Simulation summary

* Cs2PSe5 (space group P-1), neutral vacancy on the Cs sublattice (8-fold site), 32-atom simulation cell: mTASK calculated widest band gap in the vicinity of the Fermi level 2.552 eV, calculated gap between the highest occupied and lowest unoccupied levels 0.000 eV
* cubic O3SrTi, substitutional Ni on the Ti site, 7.14% Ni-doped: hybrid DFT (HSE06) calculated widest band gap in the vicinity of the Fermi level 2.672 eV, calculated gap between the highest occupied and lowest unoccupied levels 2.672 eV [experimental value: undoped O3SrTi (cubic perovskite, Pm-3m): band gap 3.2 eV]
* orthorhombic GeS (space group Pnma): HISS calculated widest band gap in the vicinity of the Fermi level 1.965 eV, calculated gap between the highest occupied and lowest unoccupied levels 1.965 eV [experimental value: band gap 1.69 eV (orthorhombic layered alpha-GeS, 0 K, optical absorption)]
* Pb8Se5Sn2Te5 (space group P1): hybrid DFT (HSE06) calculated widest band gap in the vicinity of the Fermi level 0.635 eV, calculated gap between the highest occupied and lowest unoccupied levels 0.635 eV
* orthorhombic MgGeN2 (space group Pna21), Ga substituting for Ge, 1 in 8: DFT (PBEsol) (remark: doubtful: the moment doesn't fit the electron count, so bands are partly filled on this k-mesh) calculated widest band gap in the vicinity of the Fermi level 2.630 eV, calculated gap between the highest occupied and lowest unoccupied levels 0.000 eV [experimental value: MgGeN2 (Pna21): band gap 4.28 eV (film, optical transmittance)]
* ilmenite-type O3SnZn, substitutional Cr on the Sn site, 1 out of 8: hybrid DFT (HSE06) calculated widest band gap in the vicinity of the Fermi level 2.594 eV, calculated gap between the highest occupied and lowest unoccupied levels 2.594 eV, total magnetic moment per cell 2 μ_B, largest on-site spin moment 1.783 μ_B [experimental value: undoped O3SnZn (R-3): optical gap 3.7 eV (at an unstated temperature, by optical absorption)]
* kaliochalcite (Cu2H3KO10S2), neutral vacancy on the O sublattice (site 4 of 4), 36-atom simulation cell: hybrid DFT (HSE06) (remark: doubtful) calculated widest band gap in the vicinity of the Fermi level 2.575 eV
* BeCdS4Zn2 (space group Cm), neutral vacancy on the Be sublattice (site 2 of 2), 32-atom simulation cell: hybrid DFT (HSE06) calculated widest band gap in the vicinity of the Fermi level 2.134 eV, calculated gap between the highest occupied and lowest unoccupied levels 0.561 eV, total magnetic moment per cell 2 μ_B, largest on-site spin moment 0.400 μ_B
* NaBS2 (space group R-3c), Pb substituting for Na, 16.7% Pb: LC-ωPBE (remark: doubtful) calculated widest band gap in the vicinity of the Fermi level 4.375 eV, calculated gap between the highest occupied and lowest unoccupied levels 4.375 eV
* 3R-AlCuO2, substitutional Hg on the Al site, 1 out of 7: hybrid DFT (HSE06) calculated widest band gap in the vicinity of the Fermi level 2.257 eV, calculated gap between the highest occupied and lowest unoccupied levels 0.000 eV, total magnetic moment per cell 1 μ_B, largest on-site spin moment 0.179 μ_B
* Hf2S10Ti2Zr (space group P3m1), substitutional Fe on the Ti site (site 1 of 2), 1 out of 6: hybrid DFT (HSE06) (remark: doubtful: the run may have ended in a false, metastable or unconverged electronic or spin state) calculated widest band gap in the vicinity of the Fermi level 0.263 eV, calculated gap between the highest occupied and lowest unoccupied levels 0.263 eV, total magnetic moment per cell 2 μ_B, largest on-site spin moment 2.880 μ_B
* Hg3ZrSe2Cl6 (space group P21/c), Ga substituting for Hg (site 1 of 2), 8.33% Ga: M06-SX calculated widest band gap in the vicinity of the Fermi level 2.369 eV, calculated gap between the highest occupied and lowest unoccupied levels 0.939 eV, total magnetic moment per cell 1 μ_B, largest on-site spin moment 0.280 μ_B